Sn2TlIr2 (P-3m1)
functional: PET-OMat-S (machine-learned potential)
elastic constant C44: 45.81 GPa

wurtzite CdS (P63mc)
functional: MACE-MPA-0+D3(BJ) (machine-learned potential)
elastic constant C44: 10.12 GPa
Poisson's ratio (Hill average): 0.405
longitudinal speed of sound in a polycrystal: 3.866 km/s
transverse speed of sound in a polycrystal: 1.547 km/s
elastic Debye temperature: 177.7 K
experimental value: C44 = 14.8 GPa (wurtzite), Poisson's ratio = 0.364 (isotropic average of measured elastic constants), longitudinal speed of sound = 4.47 km/s, transverse speed of sound = 1800 m/s (hexagonal, class 6mm, piezoelectrically stiffened shear mode v4D), Debye temperature = 220 K (wurtzite)

Al2NP (R3m)
functional: GGA-PBEsol
remark: doubtful: the k-mesh, or the interpolation on it, may be too coarse
elastic constant C44: 45.51 GPa

Ti2MoCN2 (P3m1)
functional: PET-OMAD-S (machine-learned potential)
elastic constant C44: 166.9 GPa
Poisson's ratio (Hill average): 0.277
longitudinal speed of sound in a polycrystal: 8.287 km/s
transverse speed of sound in a polycrystal: 4.606 km/s
elastic Debye temperature: 717.6 K

PbCdSeTe (P3m1)
functional: GGA-PBE
elastic constant C44: -2.06 GPa

MgSrGe (F-43m)
functional: vdW-DF-cx
elastic constant C44: 11.21 GPa
Poisson's ratio (Hill average): 0.285
longitudinal speed of sound in a polycrystal: 4.112 km/s
transverse speed of sound in a polycrystal: 2.256 km/s
elastic Debye temperature: 244.6 K

L12 TiPt3 (Pm-3m)
functional: GGA-PBEsol
elastic constant C44: 156.2 GPa
Poisson's ratio (Hill average): 0.298
longitudinal speed of sound in a polycrystal: 4.949 km/s
transverse speed of sound in a polycrystal: 2.655 km/s
elastic Debye temperature: 359.5 K

In5P2As3 (R3m)
functional: PET-OMat-S (machine-learned potential)
elastic constant C44: 24.67 GPa

SnPb3SeTe3 (P4/mmm)
functional: GFN1-xTB (tight binding)
elastic constant C44: 14.95 GPa
Poisson's ratio (Hill average): 0.293
longitudinal speed of sound in a polycrystal: 4.238 km/s
transverse speed of sound in a polycrystal: 2.292 km/s
elastic Debye temperature: 251.2 K

body-centered tetragonal tin (I4/mmm)
functional: r²SCAN
elastic constant C44: 19.43 GPa

Ga4InAsSb4 (R3m)
functional: PET-MAD-S 1.6 (machine-learned potential)
elastic constant C44: 24.84 GPa

Ga2LaN3 (P-3m1)
functional: PET-OMAD-S (machine-learned potential)
elastic constant C44: 56.85 GPa

Y2TeO6 (R-3)
functional: MACE-MPA-0 (machine-learned potential)
elastic constant C44: 35.58 GPa
Poisson's ratio (Hill average): 0.013
longitudinal speed of sound in a polycrystal: 3.858 km/s
transverse speed of sound in a polycrystal: 2.710 km/s
elastic Debye temperature: 336.2 K

NaCsF2 (P4/mmm)
functional: PET-MAD-S 1.6 (machine-learned potential)
elastic constant C44: 8.49 GPa
Poisson's ratio (Hill average): 0.311
longitudinal speed of sound in a polycrystal: 3.701 km/s
transverse speed of sound in a polycrystal: 1.939 km/s
elastic Debye temperature: 230.2 K

GeSi3 (R3m)
functional: SevenNet-0 (machine-learned potential)
elastic constant C44: 36.51 GPa

lanthanum lutetium oxide (P6_3/mmc)
functional: MACE-MPA-0 (machine-learned potential)
elastic constant C44: 58.30 GPa
Poisson's ratio (Hill average): 0.311
longitudinal speed of sound in a polycrystal: 5.151 km/s
transverse speed of sound in a polycrystal: 2.695 km/s
elastic Debye temperature: 354.7 K